Formula; Space group; Case; Method; Result; measured
orthorhombic Y2TiO7; P2_12_12_1, no. 19; -; r2SCAN+rVV10; "mass per unit volume 4.75 g/cm3; energy above the lowest-energy combination of other phases 191 meV/atom; cohesive energy per atom 6.21 eV per atom"; -
monoclinic Au3Sc2P4; Cm, no. 8; -; r2SCAN+rVV10; "mass per unit volume 7.10 g/cm3; energy above the lowest-energy combination of other phases 108 meV/atom; cohesive energy per atom 4.49 eV per atom; density of states at the Fermi level 0.13 per eV per atom"; -
tetragonal AlZr2Sb2; P-4c2, no. 116; -; r2SCAN+rVV10; V/N 24.9 A^3/atom; -
orthorhombic Co2LaF7; P2_12_12_1, no. 19; -; r2SCAN+U; "maximum magnetic moment on an individual atom 2.63 μB; magnetization 0.00 T; ferromagnetic stabilization energy relative to the lowest competing magnetic order -5 meV per magnetic atom"; -
orthorhombic Mo3C2; Fddd, no. 70; -; r2SCAN; V/N 11.6 A^3/atom; -
CuIn2GeO6; P21/c; -; r2SCAN; "mass per unit volume 7.02 g/cm3; energy above the lowest-energy combination of other phases 48 meV/atom; cohesive energy per atom 4.54 eV per atom"; -
BiNi2AlO6; Pna21; -; r2SCAN+U+rVV10; "maximum magnetic moment on an individual atom 1.67 μB; magnetization 0.00 T; ferromagnetic stabilization energy relative to the lowest competing magnetic order -30 meV per magnetic atom"; -
hexagonal HfMnN2; P6_3mc, no. 186; -; r2SCAN, by a search for non-collinear orders; net magnetisation with non-collinear spins allowed 0.00 μB per formula unit; -
orthorhombic TiHf2N4; Pnma, no. 62; -; r2SCAN+rVV10; formation energy -1.87 eV per atom; -
orthorhombic Bi2TlK2F10; Pmmm, no. 47; -; r2SCAN; V/N 16.4 A^3/atom; -
orthorhombic Al2Sr3S6; Pbam, no. 55; -; r2SCAN; formation energy -1.94 eV per atom; -
tetragonal SnO2 (tin(IV) oxide); I-42d, no. 122; -; r2SCAN+U; V/N 22.3 A^3/atom; SnO2 (P42/mnm): volume = 11.97 Å³/atom (diffraction)
K3Pd4Tl4; I-43m; -; r2SCAN; magnetic moment 0.00 μB per atom; -
NiAs-type chromium monoselenide; -; -; r2SCAN+rVV10; V/N 19.0 A^3/atom; volume = 17.97 Å³/atom (diffraction)
triclinic GaHg5P2O; P-1, no. 2; -; r2SCAN+rVV10; "mass per unit volume 9.37 g/cm3; energy above the lowest-energy combination of other phases 74 meV/atom; cohesive energy per atom 2.26 eV per atom; density of states at the Fermi level 0.13 per eV per atom"; -
trigonal CuNiSi2; P-3m1, no. 164; -; r2SCAN; V/N 13.3 A^3/atom; -
(1-10) triclinic Sn3InAuCs4 surface; P1, no. 1; -; r2SCAN; γ_surf 0.10 J/m2; -
hexagonal PdFe4Re3; P-6m2, no. 187; -; r2SCAN; V/N 13.4 A^3/atom; -
(112) tetragonal CdSrFr2At6 surface; I4/m, no. 87; -; r2SCAN+rVV10; γ_surf 0.24 J/m2; -
triclinic MoFeO3; P-1, no. 2; -; r2SCAN+U; "mass per unit volume 5.85 g/cm3; energy above the lowest-energy combination of other phases 71 meV/atom"; -
Nb2MnCoSi2; P-62m; -; r2SCAN; "maximum magnetic moment on an individual atom 2.88 μB; magnetization 0.12 T; absolute DOS spin polarization at EF 10 %; ferromagnetic stabilization energy relative to the lowest competing magnetic order -78.1 meV per magnetic atom"; -
(02-21) rhombohedral LaCa3Sb3 surface; R3c, no. 161; -; r2SCAN+rVV10; γ_surf 0.84 J/m2; -
monoclinic Na21CaZr12O37N; Cm, no. 8; -; derived from DFT (r2SCAN); starting DFT (r2SCAN) gap for G0W0 3.01 eV; -
Co3MnF12; P-1; -; r2SCAN+U; "maximum spin polarization of the current over all directions 0.00 %; max. AM spin splitting 0.00 eV; mean altermagnetic band splitting 0.000 eV"; -
orthorhombic GaTi5BaN2; Cmcm, no. 63; -; r2SCAN; magnetic moment 0.01 μB per atom; -
Sb2SiS5; P-1; -; r2SCAN+rVV10; magnetic moment 0.00 μB per atom; -
trigonal Mo2Zn3N4; P3m1, no. 156; -; r2SCAN; "mass per unit volume 7.27 g/cm3; energy above the lowest-energy combination of other phases 63 meV/atom; cohesive energy per atom 4.20 eV per atom; density of states at the Fermi level 0.06 per eV per atom"; -
cubic ordered AuCd0.5Zn0.5; Fm-3m, no. 225; -; r2SCAN+rVV10; magnetic moment 0.00 μB per atom; -
ZnBe2S3; Cmc21; -; r2SCAN+rVV10; "mass per unit volume 3.13 g/cm3; energy above the lowest-energy combination of other phases 12 meV/atom; cohesive energy per atom 4.25 eV per atom"; -
tetragonal ZnPd5CoS2; I-4m2, no. 119; double counting: fixed, bands: pbesol, kelvin: 600; PBEsol+DMFT at 600 K with a fixed double counting; magnetic-ion character at the poorer band edge in DMFT, set to 0 if gapless or if a wide band determines the gap 0.00 %; -
Be3Al2C3; R-3m; -; r2SCAN; "mass per unit volume 2.74 g/cm3; energy above the lowest-energy combination of other phases 51 meV/atom; cohesive energy per atom 5.39 eV per atom"; -
monoclinic Mo2TiN4; Cm, no. 8; -; r2SCAN; "mass per unit volume 6.67 g/cm3; energy above the lowest-energy combination of other phases 57 meV/atom; cohesive energy per atom 5.99 eV per atom; density of states at the Fermi level 0.05 per eV per atom"; -